Al2Ta3Ti3C4 [No. 156]; MACE-MPA-0 (machine-learned potential); elastic constant C44: 139.8 GPa; Poisson's ratio (Hill average): 0.234
ordered In0.2Al0.8 [No. 139]; PET-OMat-S (machine-learned potential); elastic constant C44: 11.84 GPa
SnC3Si12 [No. 156]; PET-OMat-S (machine-learned potential); elastic constant C44: 51.96 GPa; highest zone-centre vibration of the computed cell: 691.1 cm⁻¹; energy of mixing from SnSi3 and CSi3 in the P3m1 structure: 45.77 meV/atom; Poisson's ratio (Hill average): 0.235; Vickers hardness (empirical estimate): 8.518 GPa; longitudinal speed of sound in a polycrystal: 7.380 km/s
chalcopyrite copper indium selenide [No. 122]; GGA-PBE (remark: doubtful); elastic constant C44: 29.87 GPa; Poisson's ratio (Hill average): 0.325; longitudinal speed of sound in a polycrystal: 3.853 km/s; transverse speed of sound in a polycrystal: 1.961 km/s; elastic Debye temperature: 222.5 K; vs observed: Poisson's ratio = 0.35 (polycrystal, 295 K, from pulse-echo speeds of sound), longitudinal speed of sound = 3.77 km/s (diamond-like, literature experiment), transverse speed of sound = 2.1 km/s (diamond-like, literature experiment), Debye temperature = 221.9 K (chalcopyrite)
In5Ta6 [No. 194]; SevenNet-0 (machine-learned potential); elastic constant C44: 21.48 GPa
BeSiP2 [No. 160]; PET-OMAD-S (machine-learned potential); elastic constant C44: 54.70 GPa
Cd8Se4Te3S [R3m]; PET-OMAD-S (machine-learned potential); elastic constant C44: 11.54 GPa; highest zone-centre vibration of the computed cell: 244.8 cm⁻¹; energy of mixing from Cd2SeTe and Cd2SeS in the R3m structure: 6.665 meV/atom
HgPdMgLi [No. 216]; GGA-PBE; elastic constant C44: 44.13 GPa; Poisson's ratio (Hill average): 0.387
Ag2NiSn [P4/nmm]; SevenNet-l3i5 (machine-learned potential) (remark: doubtful: it relaxed to a cell whose proportions differ from the given one's by over 8%); elastic constant C44: 3.49 GPa; Poisson's ratio (Hill average): 0.450
WTaS2Se2 [No. 187]; PBE+D3(BJ); elastic constant C44: 15.87 GPa
ordered Sc0.5In0.5N [No. 156]; MACE-MPA-0+D3(BJ) (machine-learned potential); elastic constant C44: 42.30 GPa; Poisson's ratio (Hill average): 0.337; longitudinal speed of sound in a polycrystal: 5.751 km/s; transverse speed of sound in a polycrystal: 2.855 km/s; elastic Debye temperature: 388.3 K
Al4Cu2Ni [No. 160]; EAM (force field); elastic constant C44: 29.72 GPa
ordered Mg0.5Hg0.5Se0.5Te0.5 [No. 160]; PET-OMat-S (machine-learned potential); elastic constant C44: 12.01 GPa; Poisson's ratio (Hill average): 0.335
wurtzite cadmium(II) selenide [No. 186]; PET-OMAD-S (machine-learned potential); elastic constant C44: 12.45 GPa; Poisson's ratio (Hill average): 0.373; longitudinal speed of sound in a polycrystal: 3.528 km/s; transverse speed of sound in a polycrystal: 1.587 km/s; elastic Debye temperature: 175.1 K; vs observed: C44 = 13.2 GPa, Poisson's ratio = 0.37, longitudinal speed of sound = 3.86 km/s (single crystal, 300 K, piezoelectrically active mode), transverse speed of sound = 1540 m/s (hexagonal, class 6mm, piezoelectrically stiffened shear mode v4D), Debye temperature = 180 K
ordered In0.5Al0.5As0.375P0.125Sb0.5 [No. 160]; SevenNet-l3i5+D3(BJ) (machine-learned potential); elastic constant C44: 17.79 GPa; highest zone-centre vibration of the computed cell: 413.7 cm⁻¹; energy of mixing from InAlAsSb and InAlPSb in the R3m structure: -3.643 meV/atom
chalcopyrite magnesium silicon diphosphide; r2SCAN+rVV10; elastic constant C44: 56.19 GPa; Poisson's ratio (Hill average): 0.301; longitudinal speed of sound in a polycrystal: 7.516 km/s; transverse speed of sound in a polycrystal: 4.013 km/s; elastic Debye temperature: 485.9 K
Bi3TeSe2 [No. 156]; MACE-MPA-0+D3(BJ) (machine-learned potential); elastic constant C44: 23.84 GPa; Poisson's ratio (Hill average): 0.310
PdMnTe2 [No. 164]; MACE-MPA-0 (machine-learned potential); elastic constant C44: 12.67 GPa; Poisson's ratio (Hill average): 0.379; longitudinal speed of sound in a polycrystal: 2.904 km/s; transverse speed of sound in a polycrystal: 1.284 km/s; elastic Debye temperature: 152.3 K
Al3GaAs2Sb2 [P3m1]; PET-MAD-S 1.6 (machine-learned potential); elastic constant C44: 27.47 GPa; highest zone-centre vibration of the computed cell: 354.0 cm⁻¹; energy of mixing from Ga2AsSb and Al2AsSb in the P3m1 structure: 2.390 meV/atom; Poisson's ratio (Hill average): 0.266; Vickers hardness (empirical estimate): 4.931 GPa; longitudinal speed of sound in a polycrystal: 4.867 km/s
zinc metasilicate (ZnSiO3) [No. 155]; GGA-PBE; elastic constant C44: 77.72 GPa; Poisson's ratio (Hill average): 0.332; longitudinal speed of sound in a polycrystal: 7.853 km/s; transverse speed of sound in a polycrystal: 3.936 km/s; elastic Debye temperature: 627.4 K
In2CS [No. 156]; MACE-MPA-0 (machine-learned potential); elastic constant C44: 9.47 GPa; Poisson's ratio (Hill average): 0.308; longitudinal speed of sound in a polycrystal: 3.486 km/s; transverse speed of sound in a polycrystal: 1.835 km/s; elastic Debye temperature: 221.5 K
GeBi2S2Te2 [No. 160]; DFT-LDA; elastic constant C44: 37.53 GPa; Poisson's ratio (Hill average): 0.238
In6AsSb5 [No. 156]; PET-MAD-S 1.6 (machine-learned potential); elastic constant C44: 18.94 GPa; Poisson's ratio (Hill average): 0.293; Vickers hardness (empirical estimate): 3.279 GPa
K2Sn2CTe [P3m1]; PET-OMat-S (machine-learned potential); elastic constant C44: 9.11 GPa
Al3Ga2As3Sb2 [R3m]; MACE-MPA-0 (machine-learned potential); elastic constant C44: 24.09 GPa; highest zone-centre vibration of the computed cell: 338.6 cm⁻¹; energy of mixing from Ga5As3Sb2 and Al5As3Sb2 in the R3m structure: -0.245 meV/atom
YGdSb2 [No. 166]; PET-OMat-S (machine-learned potential); elastic constant C44: 44.45 GPa; Poisson's ratio (Hill average): 0.269; longitudinal speed of sound in a polycrystal: 3.778 km/s; transverse speed of sound in a polycrystal: 2.124 km/s; elastic Debye temperature: 225.4 K
ordered In0.6Ga0.4P0.6As0.4 [No. 160]; GGA-PBEsol; elastic constant C44: 30.23 GPa; Poisson's ratio (Hill average): 0.280; Vickers hardness (empirical estimate): 5.173 GPa; longitudinal speed of sound in a polycrystal: 4.750 km/s; transverse speed of sound in a polycrystal: 2.627 km/s; elastic Debye temperature: 300.8 K
GaCu2BSe4 [No. 82]; PET-MAD-S 1.6+D3(BJ) (machine-learned potential); elastic constant C44: 49.05 GPa; Poisson's ratio (Hill average): 0.293; longitudinal speed of sound in a polycrystal: 4.691 km/s; transverse speed of sound in a polycrystal: 2.540 km/s; elastic Debye temperature: 316.3 K
wurtzite MgS [P63mc]; PET-MAD-S 1.6 (machine-learned potential); elastic constant C44: 18.00 GPa; Poisson's ratio (Hill average): 0.347; longitudinal speed of sound in a polycrystal: 6.386 km/s; transverse speed of sound in a polycrystal: 3.093 km/s; elastic Debye temperature: 365.4 K
PbTiBa2O6 [No. 99]; SevenNet-0 (machine-learned potential); elastic constant C44: 62.20 GPa; Poisson's ratio (Hill average): 0.241; longitudinal speed of sound in a polycrystal: 5.121 km/s; transverse speed of sound in a polycrystal: 2.989 km/s; elastic Debye temperature: 399.5 K
In2GaScO6 [No. 146]; SevenNet-l3i5 (machine-learned potential); elastic constant C44: 61.95 GPa; highest zone-centre vibration of the computed cell: 597.5 cm⁻¹; Poisson's ratio (Hill average): 0.325; longitudinal speed of sound in a polycrystal: 6.465 km/s; transverse speed of sound in a polycrystal: 3.293 km/s; elastic Debye temperature: 478.4 K
NbBiAgLiO6 [No. 146]; MACE-MPA-0 (machine-learned potential); elastic constant C44: 51.82 GPa; highest zone-centre vibration of the computed cell: 655.5 cm⁻¹; Poisson's ratio (Hill average): 0.291; longitudinal speed of sound in a polycrystal: 4.886 km/s; transverse speed of sound in a polycrystal: 2.651 km/s; elastic Debye temperature: 376.1 K